With PW91, we obtain for L12 Fe3Ni [Pm-3m] a net magnetization of 1.5 μ_B/atom.
With r2SCAN meta-GGA, we obtain for CdPbO$_{2}$ [P2$_{1}$/m] a hole conductivity effective mass (directional harmonic mean) of 0.878 mₑ.
With PET-OMAD-S (machine-learned potential), we obtain for In$_{4}$PbTe$_{3}$ [I4/mcm] a B$_{0}$ of 33 GPa.
Calculations on cubic perovskite PbSnO$_{3}$ with DFT (PBEsol) (remark: doubtful: it includes the strain energy of another functional's geometry) yield an enthalpy of formation of -1.4 eV atom⁻¹.
Calculations on NbCo$_{2}$Al [P4/mmm] with SevenNet-0 (machine-learned potential) (remark: without LO-TO splitting) yield a top zone-centre optical mode of 272 cm-1.
With rev-vdW-DF2, we obtain for Co$_{2}$SSe [P3m1] a unit-cell parameter a of 3.522 Å, a c lattice constant of 18.44 Å, a density of 5.758 g/cc and an average nearest-neighbor distance ⟨d$_{NN}$⟩ of 2.177 Å.
Calculations on SnSeTe [P6$_{3}$mc] (at 1.5 gigapascals) with PBE+D3(BJ) yield a ΔV/V$_{0}$ of -2.783 %.
With HSE06@PBE, we obtain for GeSiO$_{4}$ [Pmn2$_{1}$] a calculated minimum vertical band gap of 4.875 eV.
Calculations on NaAgSc$_{2}$S$_{4}$ [C2/m] (at 1 gigapascals) with PET-OMat-S (machine-learned potential) yield an average volume per atom of 20 Å3/atom.
With r2SCAN meta-GGA, we obtain for InBBi$_{2}$ [R3m] a mean Fermi speed of 6.691 10⁵ m/s.
Calculations on Ga$_{3}$AlP$_{4}$ [R3m] (at 4.5 gigapascals) with r2SCAN+rVV10 yield a calculated minimum vertical band gap of 2.182 eV.
With DFT (PBEsol), we obtain for LiBiTi2O6 [R3] (+3% biaxial strain in the (0001) plane) a unit-cell parameter a of 5.525 Å, a c lattice constant of 13.40 Å, a density of 5.733 g/cc, an average nearest-neighbor distance ⟨d$_{NN}$⟩ of 1.943 Å, a min. O–1NN distance of 1.861 Å and a longest O bond length in the first coordination shell of 2.523 Å.
Calculations on Zn$_{3}$HgTe$_{4}$ [Amm2] (Ima2 configuration) with DFT (PBEsol) yield an average volume per atom of 30 Å3/atom.
Calculations on Hg$_{2}$SSe [Cm] (+1.6% equibiaxial strain in (010)) with DFT (PBEsol) yield a unit-cell parameter a of 15.95 Å, a lattice parameter b of 4.174 Å, a c lattice constant of 7.483 Å, a density of 7.724 g/cc, an average nearest-neighbor distance ⟨d$_{NN}$⟩ of 2.590 Å and a min. S–1NN distance of 2.564 Å.
Measurements on unstrained IrO2 (rutile, P42/mnm) find a highest zone-centre phonon of 752 cm⁻¹ (Raman scattering). Calculations on IrO2 [P42/mnm] (+1% biaxial strain in the (110) plane) with MACE-MPA-0 (machine-learned potential) (remark: without LO-TO splitting) yield a top zone-centre optical mode of 653 cm-1.
With MACE-MPA-0 (machine-learned potential), we obtain for Co$_{3}$NiSi$_{8}$ [R$\bar{3}$m] (-3% equibiaxial strain in (0001)) an average volume per atom of 13 Å3/atom.